{"compound": "Ge3TeSe2", "space_group": "P3m1", "method": "r2SCAN with independent particles and HSE06's gap", "polarization anisotropy of the absorption onset [eV]": 0.14, "ε∞ (IPA)": 27.17, "theoretical maximum solar cell efficiency for a film 500 nm thick [%]": 20.3, "linear absorption coefficient at a wavelength of 589 nm [per μm]": 73.87}
{"compound": "Gd2SrO4", "space_group": "Pnma", "method": "derived from displacements and Berry phases for the dielectric response (r2SCAN)", "mean infrared-active phonon frequency [1/cm]": 115}
{"compound": "Pd7SbAs2", "space_group": "I4/mmm", "method": "r2SCAN", "net magnetic moment μ [Bohr magnetons per atom]": 0.00}
{"compound": "IrGe", "space_group": "Pnma", "method": "the Boltzmann equation for a metal (r2SCAN, scaled by Ziman's formula, with PBEsol's spin-orbit correction)", "ρph(77 K) from Ziman's formula (r2SCAN, with any SOC correction) [μΩ·cm]": 8.30}
{"compound": "B1 lead monosulfide", "method": "G0W0 with spin-orbit coupling", "theoretical band-gap energy [eV]": 0.42, "measured": "band gap = 0.41 eV (bulk)"}
{"compound": "Bi6NpO12", "space_group": "R-3", "system": "temperature: 300", "method": "Boltzmann equation in the hybrid HSE06+D3", "remark": "without scattering by spins", "HSE06-BTE ⟨κl⟩ at 300 K [W/(m K)]": 2.25, "smallest principal value of the HSE06 BTE lattice thermal conductivity tensor at 300 K [W/(m K)]": 1.98, "ratio of maximum to minimum directional lattice thermal conductivity at 300 K from the Boltzmann transport equation with HSE06": 1.41}
{"compound": "cubic hafnium(IV) oxide", "space_group": "Fm-3m", "method": "r2SCAN+rVV10", "formation energy per atom [eV per atom]": -3.79, "measured": "HfO2 (phase not stated): formation enthalpy = -1136 kJ/mol, or -3.925 eV/atom"}
{"compound": "In2Ni2La", "space_group": "C2/m", "method": "r2SCAN", "electrical resistivity of a square nanowire 8 nm wide at 300 K (r2SCAN, with any SOC correction) [μΩ·cm]": 34.3, "electron Drude lifetime τD at T = 300 K from r2SCAN, with spin–orbit correction if any [fs]": 11.7, "ρph(77 K) from Ziman's formula (r2SCAN, with any SOC correction) [μΩ·cm]": 4.98, "ħω_p (r2SCAN, incl. any SOC correction) [eV]": 4.03, "r2SCAN phonon-limited temperature coefficient of resistivity α at 300 K with any correction for spin-orbit coupling [% per K]": 0.349, "ρ_max/ρ_min over directions (r2SCAN, SOC-corrected where applicable)": 1.42}
{"compound": "chalcopyrite magnesium germanium diarsenide", "system": "temperature: 300, mass of: Mg, mass: 112.4", "method": "Boltzmann equation in r2SCAN, with Mg's mass set to 112.4", "relative coherence contribution to the lattice thermal conductivity at 300 K (BTE, r2SCAN, one element's mass changed) [%]": 0.97, "four-phonon scattering fraction for heat-carrying modes at 300 K from the Boltzmann transport equation with r2SCAN and an altered atomic mass for one element [%]": 8.9, "κ-weighted median phonon MFP at 300 K with mass substitution on one element (Boltzmann transport, r2SCAN meta-GGA) [nm]": 219.7, "lattice thermal conductivity along the a axis at 300 K from the Boltzmann transport equation in r2SCAN with the atomic mass of one element changed [W/(m K)]": 10.23, "phonon thermal conductivity along the b axis at T = 300 K from r²SCAN Boltzmann transport calculations with the mass of one atomic species modified [W/(m K)]": 10.23, "r²SCAN Boltzmann transport lattice thermal conductivity κ_lat along c at 300 K with an artificial mass for one element [W/(m K)]": 10.44}
{"compound": "Hf3C2O", "space_group": "C2/m", "system": "wavelength: 633, thickness: 10", "method": "PBEsol", "lowest of the three principal plasma energies [eV]": 3.97, "intermediate-to-maximum principal plasma frequency ratio": 0.71, "reflectance (633 nm) [%]": 56, "Q_LSP (−ε′/ε″) at 633 nm": 0.66, "color coordinate L*": 70, "CIE a*": 11}
{"compound": "Sc4N3", "space_group": "R-3m", "method": "r2SCAN", "mean atomic volume [Å³ per atom]": 13.4}
{"compound": "Cd4RbP3", "space_group": "P4/mmm", "method": "Boltzmann equation in r2SCAN+rVV10", "Wigner coherence term as a fraction of the total lattice thermal conductivity at 300 K (r2SCAN, Boltzmann transport) [%]": 11.55, "κL,max/κL,min at 300 K (r2SCAN, BTE)": 3.06, "lattice thermal conductivity along the least conductive direction at 300 K (BTE, r2SCAN) [W/(m K)]": 0.52, "mean relative phonon linewidth at 300 K (BTE, r2SCAN) [%]": 4.90, "BTE-calculated mean phonon thermal conductivity κph at 300 K using the r²SCAN functional [W/(m K)]": 1.23}
{"compound": "Pb2Pd3Te", "space_group": "Cmcm", "method": "r2SCAN", "formation energy per atom [eV per atom]": -0.35}
{"compound": "AlAgSeS", "space_group": "I212121", "method": "r2SCAN+rVV10", "formation energy per atom [eV per atom]": -0.80}
{"compound": "Fe3MnO5", "space_group": "Cmcm", "method": "r2SCAN+U", "shear modulus [GPa]": 64, "elastic modulus [GPa]": 172}
{"compound": "Ni3MgSi2", "space_group": "Imm2", "method": "PBEsol", "mean atomic volume [Å³ per atom]": 12.8}
{"compound": "ScBiBa2O6", "space_group": "Fm-3m", "method": "r2SCANh", "net magnetic moment μ [Bohr magnetons per atom]": 0.00}
{"compound": "MgCu2GeTe4", "space_group": "I-42m", "system": "temperature: 600, carriers: electrons, doping: 19", "method": "r2SCAN", "high-frequency dielectric constant used as input to AMSET": 12.4}
{"compound": "fcc Fe23B6", "method": "r2SCAN", "net magnetic moment μ [Bohr magnetons per atom]": 1.97}
{"compound": "Mg2SnGeN4", "space_group": "Pmn21", "method": "r2SCAN", "r2SCAN phonon thermal conductivity in the a direction at 300 K from Boltzmann transport theory [W/(m K)]": 59.01, "b-axis lattice thermal conductivity at 300 K from the Boltzmann transport equation with r2SCAN [W/(m K)]": 42.13, "c-axis κ_lat at 300 K from first-principles Boltzmann transport (r²SCAN) [W/(m K)]": 54.97, "Λ50 at 300 K (phonon BTE, r2SCAN) [nm]": 390.5, "average LTC at 300 K excluding isotope scattering, from r2SCAN Boltzmann transport calculations [W/(m K)]": 57.47, "four-phonon contribution to the total scattering rate of heat-carrying phonons at 300 K (BTE, r2SCAN) [%]": 2.1}
{"compound": "mercury(II) telluride", "space_group": "F-43m", "method": "r2SCAN+rVV10", "shear modulus [GPa]": 13, "elastic modulus [GPa]": 36, "measured": "shear modulus = 14.7 GPa, Young's modulus = 39.4 GPa (290 K, Hill average from single-crystal stiffnesses)"}
{"compound": "BeHg4Se5 (110) surface", "space_group": "I-4", "method": "r2SCAN", "surface energy γ [J m-2]": 0.30}
{"compound": "W2TiGe6", "space_group": "C222", "method": "r2SCAN", "shear modulus [GPa]": 117, "elastic modulus [GPa]": 285}
{"compound": "In4Hf2C5", "space_group": "R-3m", "method": "r2SCAN", "net magnetic moment μ [Bohr magnetons per atom]": 0.00}